r2SCAN shifted to the HSE06 gap run on Ag2KPS4 (I-42m, tetragonal) finished: refractive index at long wavelengths = 2.30, electronic permittivity = 5.28, refractive index at 589 nm = 2.42, birefringence at long wavelengths = 0.135, birefringence at 589 nm = 0.150, onset of direct absorption at 1 per μm = 3.43 eV
r2SCAN shifted to the HSE06 gap run on Tl2Cu3RuF12 (C2/m) finished: refractive index at long wavelengths = 1.68, electronic permittivity = 2.84, refractive index at 589 nm = 1.74, birefringence at long wavelengths = 0.039, birefringence at 589 nm = 0.035, onset of direct absorption at 1 per μm = 2.57 eV
r2SCAN+rVV10 shifted to the HSE06 gap run on K4GeSiSe6 (P1) finished: refractive index at long wavelengths = 2.09, electronic permittivity = 4.35, refractive index at 589 nm = 2.19, birefringence at long wavelengths = 0.116, birefringence at 589 nm = 0.133, Abbe number = 13
r2SCAN+rVV10 shifted to the HSE06 gap run on SnInKCl6 (P312, trigonal) finished: refractive index at long wavelengths = 1.81, electronic permittivity = 3.29, refractive index at 589 nm = 1.86, birefringence at long wavelengths = 0.048, birefringence at 589 nm = 0.052, Abbe number = 23
r2SCAN shifted to the HSE06 gap run on LuSrIO6 (P-31c, trigonal) finished: refractive index at long wavelengths = 1.79, electronic permittivity = 3.20, refractive index at 589 nm = 1.81, birefringence at long wavelengths = 0.068, birefringence at 589 nm = 0.073, Abbe number = 45
r2SCAN shifted to the HSE06 gap run on CsSbF6 (R-3, rhombohedral) finished: refractive index at long wavelengths = 1.44, electronic permittivity = 2.07, refractive index at 589 nm = 1.45, birefringence at long wavelengths = 0.008, birefringence at 589 nm = 0.008, Abbe number = 89 [measured: refractive index = 1.4 (powder, at 589 nm, in the basal plane, grain immersion in white light)]
r2SCAN shifted to the HSE06 gap run on BaGeSi (P213, cubic) finished: refractive index at long wavelengths = 4.82, electronic permittivity = 23.2, refractive index at 589 nm = 4.55, onset of direct absorption at 1 per μm = 0.52 eV, computed onset above band gap = 0.09 eV, onset of direct absorption at 10 per μm = 1.21 eV
r2SCAN shifted to the HSE06 gap run on MgCuAgF6 (P-31c, trigonal) finished: refractive index at long wavelengths = 2.53, electronic permittivity = 6.41, refractive index at 589 nm = 0.00, birefringence at long wavelengths = 0.098, birefringence at 589 nm = 0.000, onset of direct absorption at 1 per μm = 1.20 eV